GGA-PBEsol predicts that SnSi2O6 (C2) has a D_calc of 3.532 g cm⁻³, a mean distance to the closest neighbouring atom of 1.662 angstrom, a cell length a of 9.199 angstrom, a b-axis lattice constant of 4.869 angstrom, a lattice parameter c of 5.686 angstrom and a lattice angle β of the conventional cell of 90.70 degrees. LDA predicts that lithium tantalate (R3c) (at 12 GPa) has an average volume per atom of 9.5 Å3/atom. When LiTaO3 (R3c) at ambient pressure is measured, the volume is 10.57 Å³/atom (293 K, diffraction). rev-vdW-DF2 gives TaNbP2 (Imm2) ((001) biaxial strain, ε = +2%) a lowest zone-center optical phonon frequency (negative if imaginary) of 147.5 cm⁻¹. GGA-PBE gives Mn2IrSi2 (Pnnm) a cell length a of 7.595 angstrom, a b-axis lattice constant of 10.53 angstrom and a lattice parameter c of 3.389 angstrom. GGA-PBEsol gives MgZnSSe (P3m1) an electron band mass of 0.17 m_0. PET-OMat-S (machine-learned potential) predicts that Ru2Co3AgAl6 (P-3m1) has an average volume per atom of 13.1 Å3/atom. GGA-PBEsol gives RuRh (C2) ((010) biaxial strain, ε = +1%) an average DOS within approximately ±0.2 eV of the Fermi level of 0.984 states/eV per atom, a ΔE vs. the undeformed cell of 5.056 meV atom⁻¹ and a mean biaxial stress (tension positive) of 6.184 GPa. PBE+U predicts that GdTlIn8Se6 (I4/m) has a net spin moment of 0.44 μB/atom. GGA-PBE predicts that BaCrO2 (P4/mmm) (-3% equibiaxial strain in (001), other strain components zero) has a highest spin magnetic moment among all atomic sites of 2.571 μB, a ΔE vs. the undeformed cell of 26.11 meV atom⁻¹ and a mean biaxial stress (tension positive) of -8.904 GPa. GGA-PBEsol gives InAlSb2 (Pmn21) an average volume per atom of 31.8 Å3/atom. GGA-PBE predicts that BaCuCoAs2 (I-4m2) has an average volume per atom of 20.8 Å3/atom. GGA-PBE gives RuNiSi2 (P21) (remark: doubtful: it includes the strain energy of another functional's geometry) a formation energy from the elements of -0.58 eV per atom. PW91 gives D022 Ni3Ta (I4/mmm) a calculated band gap Eg of 0.00 eV. r²SCAN predicts that zinc zirconate (R3c) has a calculated Eg (direct) of 4.407 eV. GGA-PBE gives Ti12In2TlSn (P-6m2) a calculated band gap Eg of 0.00 eV. AM05 gives FeNi3B2 (Fmm2) (+1% strain applied along the [010] axis) (remark: not the ground state) a net spin moment of 0.32 μB/atom. r²SCAN gives MnGeS2 (C2/m) a highest spin magnetic moment among all atomic sites of 4.363 μB. PBE+U predicts that CdCr2O5 (Cmcm) has an average volume per atom of 12.4 Å3/atom. LDA predicts that Ni3Sn2Sb2 (Cm) (+2% biaxial strain in the (001) plane, other dimensions held) has an average DOS within approximately ±0.2 eV of the Fermi level of 0.430 states/eV per atom, a ΔE vs. the undeformed cell of 11.03 meV atom⁻¹ and a mean biaxial stress (tension positive) of 4.904 GPa. rSCAN gives Ba2P (R-3m) an average DOS within approximately ±0.2 eV of the Fermi level of 0.510 states/eV per atom and a mean Fermi velocity ⟨vF⟩ of 3.619 10⁵ m/s. GGA-PBEsol predicts that CsCl-type TiZn (remark: doubtful) has a bulk modulus B of 134 GPa. GGA-PBE predicts that molybdenum phosphide (P63/mmc) has a formation energy from the elements of -0.07 eV per atom. GGA-PBE predicts that HfZrO4 (C2/m) (-1% biaxial strain in the (010) plane) has a maximum distance from Hf to its first-shell neighbors of 2.210 angstrom and a lattice strain Δd/d0 of the (010) planes of 0.925 %. WC predicts that MoPtSi (I4mm) (remark: doubtful: it includes the strain energy of another functional's geometry) has a formation energy from the elements of -0.26 eV per atom. GGA-PBEsol gives RbLaSi2O6 (P4/mmm) a D_calc of 6.183 g cm⁻³, a mean distance to the closest neighbouring atom of 1.980 angstrom, a cell length a of 3.701 angstrom, a lattice parameter c of 7.381 angstrom and an average Si-site bond length (6 nearest neighbors) of 1.856 angstrom. HSE06@PBE predicts that Hf3SSe5 (R3) ((0001) biaxial strain, ε = +0.5%) has a calculated band gap Eg of 1.43 eV. PET-OMAD-S (machine-learned potential) predicts that GeSc2Te4 (Cccm) has a formation energy from the elements of -0.80 eV per atom. GGA-PBEsol predicts that pyrite-type palladium disulfide (remark: doubtful: it includes the strain energy of another functional's geometry) has a structural energy difference relative to the Pbca form of 10.19 meV atom⁻¹. GGA-PBEsol gives Na2GeO2 (P212121) an electron band mass of 1.44 m_0. MACE-MPA-0 (machine-learned potential) predicts that VNbTe4 (P-6m2) (remark: doubtful: it includes the strain energy of another functional's geometry) has a formation energy from the elements of -0.37 eV per atom. PW91 predicts that MgZnO2 (I-42d) has a calculated Eg (direct) of 1.996 eV. Experimentally, MgZnO2 (alloy, P63mc) has a band gap of 4.5 eV (film). CHGNet 0.3.0 (machine-learned potential) gives B2 AlNi (Pm-3m) (cell parameters taken from AlCu) a modulus of rigidity (Hill average) of 26.18 GPa, a Hill Young's modulus EH of 71.87 GPa, a c11 of 111.5 GPa, a c12 of 85.71 GPa, a c44 of 41.93 GPa and a Poisson's ratio (Voigt–Reuss–Hill average) of 0.373. As measured, AlNi (Pm-3m) has a Poisson's ratio of 0.31 (single crystal, aggregate average of measured single-crystal constants). As measured, unstrained AlNi (Pm-3m) has a shear modulus of 71.5 GPa (polycrystal, 295 K). As measured, unstrained AlNi (B2, Pm-3m) has a C11 of 211.5 GPa, a C12 of 143 GPa (single crystal, 298 K) and a C44 of 112.1 GPa. As measured, unstrained AlNi (Pm-3m) has a Young's modulus of 190 GPa.